First-principles data

iron triantimonide (FeSb₃) (space group Im3̄, No. 204), under uniaxial strain of -2.4% in the [111] direction by DFT-PBE => net spin moment 0.25 μ_B/atom
NdAlGe (space group I4₁md, No. 109), biaxially strained by -1.2% in the (001) plane by DFT (LDA) => net spin moment 1.16 μ_B/atom [experimental value: unstrained NdAlGe (tetragonal LaPtSi type, I41md): saturation moment per atom 0.9367 μB (1.8 K, high-field magnetisation)]
CuSn₂GeO₄ (space group Cm, No. 8) by rev-vdW-DF2 => net spin moment 0.05 μ_B/atom
ReWS₄ (space group P6̄m2, No. 187), in the TaWS₄ lattice by DFT (LDA) => net spin moment 0.01 μ_B/atom
MnCo₇ (space group Cmm2, No. 35), under uniaxial strain of +3% in the [100] direction by PBE+D2 => net spin moment 1.75 μ_B/atom
BaSrTiRuO₆ (space group P4mm, No. 99), biaxially strained by -1.5% in the (110) plane by vdW-DF2 (remark: doubtful) => net spin moment 0.04 μ_B/atom
Ca₃Mn₂O₇ (space group Cmc2₁, No. 36), under uniaxial strain of +1.5% in the [001] direction by DFT-PBEsol => net spin moment 0.50 μ_B/atom
FeIr3 (space group Pm-3m) by DFT (LDA) (remark: doubtful) => net spin moment 0.00 μ_B/atom
NiVO3 (space group Cmcm) by DFT-r2SCAN => net spin moment 0.60 μ_B/atom
CePrH₄ (space group R3̄m, No. 166) by DFT-PBE => net spin moment 0.38 μ_B/atom
Cr5Fe6AlO16 (space group Cm) by DFT-r2SCAN => net spin moment 0.03 μ_B/atom
MnFe₂PtGe₂ (space group P3m1, No. 156) by DFT-PBE => net spin moment 1.17 μ_B/atom
Mn₃Co₃Sn₂ (space group Amm2, No. 38), under biaxial strain of -3% in the (001) plane, other dimensions fixed by DFT-PBE => net spin moment 1.20 μ_B/atom
YCoPb₅ (space group P4/mmm, No. 123) by DFT-PBE => net spin moment 0.12 μ_B/atom
MnPBr (space group Pca2₁, No. 29), ferromagnetic (001) sheets with alternating magnetization by DFT (LDA) => net spin moment 0.00 μ_B/atom
HgCo₅O₈ (space group F4̄3m, No. 216) by DFT-r2SCAN => net spin moment 0.21 μ_B/atom
Co3Cu3Cd2N2 (space group P-4m2) by HSE03 => net spin moment 0.47 μ_B/atom
ordered Zn₀.₅Cd₀.₅Fe₂O₄ (space group F4̄3m, No. 216) by DFT-PBEsol (remark: not the ground state) => net spin moment 1.16 μ_B/atom
Fe₅Ga₃Sn₂ (space group Cmcm, No. 63) by DFT-PBE => net spin moment 0.94 μ_B/atom
FeNi3 (space group Pm-3m), on the lattice of FePd3 by DFT-r2SCAN => net spin moment 1.44 μ_B/atom [experimental value: unstrained Fe0.25Ni0.75 (alloy, Fm-3m): saturation moment per atom 1.15 μB (single crystal, 300 K, disordered, volume magnetization)]
CdNiCl₄ (space group C2/m, No. 12), under uniaxial strain of -1.2% in the [010] direction by LDA+U => net spin moment 0.33 μ_B/atom
nickel oxide (NiO), nanosheet by DFT (LDA) => net spin moment 0.45 μ_B/atom
La₃GdPt₄Bi₄ (space group P4̄3m, No. 215) by DFT-r2SCAN => net spin moment 0.59 μ_B/atom
RuFeBr₆, nanosheet, under an in-plane biaxial strain of +0.8% by DFT-PBE => net spin moment 0.61 μ_B/atom